LiNbO3 (space group Pm-3m) | LDA | cell volume per atom 12.0 A^3/atom [experiment: LiNbO3 (R3c): volume 10.62 Å³/atom (293 K, diffraction)]